Simulation summary

| formula | symmetry | case | theory | remark | volume [Å³/atom] | measured |
|---|---|---|---|---|---|---|
| rhombohedral Y₃MoO₆ | R3̄ | +3% biaxial strain in the (10-10) plane | PBEsol | doubtful: a missing or small moment may come from starting with too little spin, or none | 13 | - |
| monoclinic PtIrGeSi | Pm | - | PBEsol | - | 15 | - |
| monoclinic Ru₅Co₂Ni₅ | C2/m | - | r2SCAN | doubtful | 12 | - |
| rhombohedral SnS₂ (stannic sulfide) | R3̄m | - | r2SCAN+D3(BJ) | - | 23 | - |
| cubic Hf₄GaO₈ | F4̄3m | -1.5% biaxial strain in the (001) plane | CHGNet 0.3.0 (machine-learned potential) | - | 15 | - |
| argyrodite-type Li₆PSe₅Cl | - | - | r2SCAN | - | 24 | - |
| orthorhombic ZrO₅ | Cmcm | - | r2SCAN+D3(BJ) | - | 13 | - |
| cubic CaH₂ (calcium dihydride) | Fm3̄m | -0.5% biaxial strain in the (001) plane | BLYP+D3 | - | 13 | unstrained CaH2 (Pnma): volume 11.98 Å³/atom (diffraction) |